Computed values

| compound | symmetry | system | experimental value | method | remark | calculated energy gap [eV] |
|---|---|---|---|---|---|---|
| Ca2AsI | P3m1 | - | - | PBEsol | - | 1.8 |
| MgHg2Te3 | Cc | - | - | B3LYP | - | 1.1 |
| La4GePTe2 | Imma | Imma order with 62% unlike pairs | - | HSE06 | - | 0.0 |
| Au5Zn3 | P4/mmm | +1.5% biaxial strain parallel to (001) | - | optB88-vdW | - | 0.0 |
| K2CaCl4 | I4/mmm | - | - | HSE06 | - | 6.0 |
| LaIr2Zn2 | I4/mmm | +3.6% [100]/[001] shear strain | - | PBEsol+SOC | - | 0.0 |
| Sn6S2PoTe3 | C2/m | - | - | optB88-vdW | - | 0.0 |
| CuGaTe2 | Pm | +1.6% biaxial (001) strain at constant perpendicular cell length | unstrained CuGaTe2 (phase not stated): band gap 1.23 eV (298 K, direct) | LDA | - | 0.0 |
| Tl2S | P-3m1 | using the Tl2Se cell parameters | unstrained Tl2S (R-3): band gap 1.2 eV | rMS-RPBEl | - | 0.6 |
| PbMg2O3 | Immm | - | - | TM | - | 1.8 |
| PtNb2S4Se2 | C2/m | -1.2% biaxial strain in the (010) plane | - | HSE06+D3(BJ) | - | 0.0 |
| BaCaTi2O6 | Pmm2 | +1.2% biaxial strain parallel to (100) | - | evGW@r²SCAN | - | 5.2 |
| ZrVN2 | P3m1 | -1% biaxial strain parallel to (0001) | - | LDA | - | 0.0 |
| In2AlP2As | Cm | using the In2GaP2As cell parameters | - | N12-SX | - | 1.9 |
| Sr2Ta2O7 | C2/m | - | Sr2Ta2O7 (Cmcm): band gap 4.5 eV | HSE06 | - | 6.1 |
| InPbTe2 | P4/mmm | on the lattice of InGeTe2 | - | LDA | - | 0.0 |
| La2As4O8BrCl | I4/mmm | - | - | M06-SX | - | 1.4 |
| Ca4H6BrCl | C2/m | -3% uniaxial strain along [010] | - | B3PW91 | - | 3.0 |
| SrAg2S2 | P-3m1 | - | - | TPSS | - | 0.9 |
| Ti7Ni6 | R-3m | - | - | HISS | - | 0.0 |
| Cu2CdGeTe4 | C2 | - | - | r²SCAN | - | 0.0 |
| Li2HPS4 | P1 | under uniaxial strain of -3% in the [100] direction, other dimensions fixed | - | HSE06 | doubtful: two programs disagree under PBEsol | 3.7 |
| AgTaO3 | C2/m | 1.5 GPa | - | PBEsol | - | 1.6 |
| NaLiZnS2 | Cm | using the NaLiMnS2 cell parameters | unstrained NaLiZnS2 (alloy, P-3m1): band gap 3.41 eV (UV-Vis transmission) | PBEsol | - | 1.8 |